B5GeSi [Cm] by r²SCAN → enthalpy of formation 0.00 eV atom⁻¹
AlC2NSi2 [Cmc21], (100) facet by r²SCAN+rVV10 → γ_surf 2.56 J m⁻²
ilmenite-type NiMnO3 [R-3], (0001) surface by r²SCAN+rVV10 → depth of the valence band maximum below the vacuum level in semilocal DFT 5.42 eV, semilocal electron affinity χ = E_vac − E_C 3.67 eV
Rb2Se [Pnma] by r²SCAN → enthalpy of formation -1.25 eV atom⁻¹
MgMnO4 [P-1], (012) surface by r²SCAN → γ_surf 0.55 J m⁻²
Cd4FeMn2Ni4 [P4/mmm] by r²SCAN → mass per unit volume 7.93 g/cc, energy above the convex hull of competing phases 261 meV atom⁻¹, E_coh 2.97 eV atom⁻¹, D(E_F) 0.43 per eV per atom
CsCuO3Sn [C2/c] by HSE06 → calculated smallest direct band-gap energy E_g,dir 2.32 eV, calculated band gap in the presence of spin-orbit coupling 2.16 eV
SrCaSiO4 [P21/c] by HSE06 → calculated electronic band gap 6.51 eV
AlBeO4Y [Pnma] by r²SCAN → mean atomic volume 10.4 Å³/atom
FeMnO24P6Sb2Sn [R3] by r²SCAN+U → rigidity modulus 42 GPa, Young's modulus (Y) 105 GPa
La3N4H3 [P2] by r²SCAN → mass per unit volume 5.29 g/cc, E_coh 4.87 eV atom⁻¹
In2Se5Zn2 [P-3m1], spin-unpolarized by r²SCAN+rVV10 → calculated electronic band gap 0.00 eV
Gd5Sc3O12 [R-3], site: Gd1 by PBEsol ΔSCF, scaled to measurement → estimated position of the lowest-energy 4f–5d absorption of trivalent cerium 2.32 eV
Cu15LiPbS32Sn8Zn7 [P1] by r²SCANh → enthalpy of formation -0.61 eV atom⁻¹
Nb3O6Sr [P63/mcm] by r²SCAN → mean atomic volume 14.1 Å³/atom
Cl3Cr3Ge2O7 [R3m] by r²SCAN+U+rVV10 → rigidity modulus 35 GPa, Young's modulus (Y) 83 GPa